Calculated properties

According to r²SCAN, TaNb2Sn [P42/mmc] (remark: metallic, and in good metals electrons carry most of the heat) has an electronic thermal conductivity κ_e at 300 K estimated using the Wiedemann-Franz law of 5.7 W m⁻¹ K⁻¹, a B/G ratio of 3.69, a longitudinal speed of sound of 4.74 km s⁻¹, a shear-wave speed c_s of 2.11 km s⁻¹, a mean sound speed of 2.38 km s⁻¹, a characteristic Debye temperature Θ of 268 K and a κ_min of 0.71 W m⁻¹ K⁻¹. According to r²SCAN, Ba2CuAu3 [Fmmm] has a N(E_F) of 0.32 per eV per atom. According to r²SCAN, FeGa2Se4 [P-42m] has an avg. Bader charge (Fe) of 0.95 e, an avg. Bader charge (Ga) of 1.07 e and an avg. Bader charge (Se) of -0.77 e. According to r²SCAN+U, CoFeGe2O6 [C2/c] has an electron effective mass m_e* at 8° from c of 0.34 m_e and an effective electron mass m*_e (⊥ to that direction) of 0.38 m_e. According to r²SCAN+rVV10, Sb2Te2S [Pnma] has a linear pressure coefficient of E_g of -208 meV/GPa, a computed bandgap volume deformation potential α_V of 3.76 eV, a computed logarithmic volume derivative of the minimum direct bandgap of 3.22 eV and a bulk modulus under hydrostatic loading of 18.0 GPa. According to r²SCAN, NaGaSi2O6 [C2/c] has a linear pressure coefficient of E_g of 63.7 meV/GPa, a computed bandgap volume deformation potential α_V of -8.05 eV, a computed logarithmic volume derivative of the minimum direct bandgap of -9.44 eV and a bulk modulus under hydrostatic loading of 126 GPa. As measured, it has a bulk modulus of 122 GPa (clinopyroxene, 300 K). According to r²SCAN, SrPbBi2TiNb2O12 [I4mm] has a V_zz(Sr) of 0.88 ×10²¹ V/m², a strontium electric field gradient (EFG) asymmetry parameter of 0.00, a size of the Sr NMR quadrupolar coupling C_Q of 6.48 MHz, a highest zero-field quadrupole resonance frequency of the Sr nuclei of 1.08 MHz, a V_zz(Pb) of 5.16 ×10²¹ V/m² and a lead electric field gradient (EFG) asymmetry parameter of 0.00. At the r²SCAN level, Pd3PtAu12 [P4/mmm] shows a perceptual lightness L* of 78, an a* of 7, a CIELAB b* of -1 and a CIELAB chroma C* of 7.